Ba4Gd4Th12As19 (R3m) by r²SCAN+rVV10 → calculated energy band gap 0.00 eV
K$_{2}$Co$_{3}$O$_{6}$ (P1, No. 1) by r²SCAN+U+rVV10 → calculated energy band gap 1.23 eV
RhSeCl (P63mc) by HSE → calculated energy band gap 2.37 eV; vs measured: band gap 1.4 eV (powder, 295 K, transmission EELS onset)
CuNiS$_{6}$ (Pnn2, No. 34) by r²SCAN+rVV10 → calculated energy band gap 0.00 eV
CsCaBi (P4/nmm, No. 129), start: HSE06 by GW (G₀W₀@HSE06) → calculated energy band gap 2.16 eV
NaI (F-43m) by HSE → calculated energy band gap 4.77 eV; vs measured: NaI (Fm-3m): band gap 5.9 eV (300 K, Tl-activated scintillator)
CsCoFeF$_{7}$ (P4/n, No. 85) by r²SCAN+rVV10 → calculated energy band gap 1.17 eV
NaBa$_{2}$ScO$_{4}$ (P4/mmm, No. 123) by r²SCAN → calculated energy band gap 1.16 eV
BaSr$_{2}$CoO$_{5}$ (I4/mcm, No. 140) by r²SCAN → calculated energy band gap 0.70 eV
triclinic ThCs2I3Cl3 (P1, triclinic) by HSE → calculated energy band gap 4.42 eV
La$_{3}$Au$_{3}$Bi$_{4}$ (I-43d, No. 220) by r²SCAN → calculated energy band gap 0.57 eV
Li$_{2}$BeGeO$_{4}$ (Pmn2$_{1}$, No. 31) by r²SCAN → calculated energy band gap 4.83 eV